VCoSi [Pnma], +3% biaxial strain in the (010) plane
functional: r²SCAN
mean atomic volume: 12.1 A^3/atom
measured: unstrained VCoSi (Pnma): volume 12.23 Å³/atom (293 K, diffraction)

BaAsTe2F [#12]
functional: HSE06+D3(BJ)
mean atomic volume: 27.5 A^3/atom

Rh-Co-Ni-Zn compound Rh4CoNiZn6 [#139]
functional: GGA-PBEsol
mean atomic volume: 12.6 A^3/atom

Ta-Mo compound TaMo15 [#221], (001) plane strained biaxially by +1%
functional: SevenNet-0 (machine-learned potential)
mean atomic volume: 16.1 A^3/atom

U3Si2C2 [I4/mmm]
functional: GGA-PBEsol
mean atomic volume: 15.3 A^3/atom

CrFe5Cu2 [I4/mmm]
functional: r²SCAN
remark: doubtful
mean atomic volume: 12.0 A^3/atom

Cd3Hg4STe6 [#160]
functional: Stillinger-Weber (force field)
mean atomic volume: 32.4 A^3/atom

Rh-Co-Fe compound RhCo2Fe9 [#123]
functional: GGA-PBEsol
mean atomic volume: 10.2 A^3/atom

Nb-Cr compound Nb5Cr3 [#123]
functional: r²SCAN
mean atomic volume: 15.5 A^3/atom

U-Co-Sn compound UCo4Sn [#216]
functional: LDA
mean atomic volume: 13.1 A^3/atom

RbSbV2O6 [#121], at 6 GPa
functional: SevenNet-0 (machine-learned potential)
mean atomic volume: 11.5 A^3/atom

C7H7BrO4 [#2]
functional: SevenNet-0+D3(BJ) (machine-learned potential)
mean atomic volume: 11.0 A^3/atom